First-principles data

## Mg2Rh3In (Cmmm)
PBEsol results
formation energy: -0.5 eV per atom

## Y3Lu5O4 (C2)
HSEsol results
computed band gap: 0.0 eV

## SrZnGa4 (P6/mmm)
PBEsol results
formation energy: -0.3 eV per atom

## NbNi3 (Pmmn), -2% uniaxial strain along [010]
r2SCAN+rVV10 results
volume: 12 Å³ per atom
observed: unstrained NbNi3 (Pmmn): volume = 12.32 Å³/atom (diffraction)

## HfAuAg2 (I4/mmm)
PBEsol results
density of states within about 0.2 eV of the Fermi level: 0.525 states/eV per atom
mean Fermi velocity: 4.675 10⁵ m/s
shear modulus (Hill average): 44.77 GPa
Young's modulus (Hill average): 122.1 GPa
elastic constant C11: 187.6 GPa
elastic constant C12: 143.2 GPa

## HfAg2 (P6/mmm)
r²SCAN results
formation energy: 0.0 eV per atom

## InSnSb (P3m1)
LDA results
bulk modulus: 47 GPa

## Mo3WS4Se4 (P1)
r2SCAN+D3(BJ) results
formation energy: -0.9 eV per atom

## TaVSn (Imma)
PBEsol results
density of states within about 0.2 eV of the Fermi level: 0.796 states/eV per atom
shear modulus (Hill average): 72.92 GPa
Young's modulus (Hill average): 191.9 GPa
Poisson's ratio (Hill average): 0.316
longitudinal speed of sound in a polycrystal: 4.883 km/s
transverse speed of sound in a polycrystal: 2.533 km/s

## Zn2SSe (P3m1)
PBEsol results
remark: without LO-TO splitting
highest zone-center phonon: 302 cm⁻¹

## Nb2TiMo (Cmm2)
MACE-MPA-0 (machine-learned potential) results
remark: without LO-TO splitting
highest zone-center phonon: 198 cm⁻¹

## magnesium boron nitride (Mg3BN3) (P4/mmm)
PBEsol results
bulk modulus: 119 GPa